Calculated properties

With PW91, we obtain for a two-dimensional crystal of alpha-GeSe (No. 62) (4-layer-thick film) an EA of 3.7 eV. As measured, GeSe (Pnma) has an electron affinity of 4.27 eV (ionisation energy less the band gap). With PBEsol, we obtain for the rock-salt FK(001) surface (film thickness 8.1 Å) an EA of 0.8 eV. With PBE+D3, we obtain for the (110) face of AlAs (aluminum arsenide) (film thickness 16.1 Å) an EA of 4.3 eV. Experiment gives AlAs (F-43m) an electron affinity of 3.5 eV (300 K). With revPBE+D3(BJ), we obtain for the wurtzite CdTe(11-20) surface (film thickness 9.3 Å) an EA of 3.3 eV. As measured, CdTe (cubic, F-43m) has an electron affinity of 4.28 eV. Calculations on the (100) face of In2AlAs3 (indium aluminum arsenide) (No. 119) (film thickness 8.4 Å) with r2SCAN yield an EA of 3.9 eV. Calculations on the (11-20) face of CaInAlO4 (calcium indium aluminum oxide) (No. 160) (film thickness 6.8 Å) with PBE yield an EA of 3.0 eV. With PBEsol, we obtain for a two-dimensional crystal of ordered Hf0.5Zr0.5S2 (No. 10) (2-layer-thick film) an EA of 5.4 eV. Calculations on a two-dimensional crystal of Sb2Se2Te (No. 160) (1L) with LDA (remark: doubtful) yield an EA of 5.0 eV.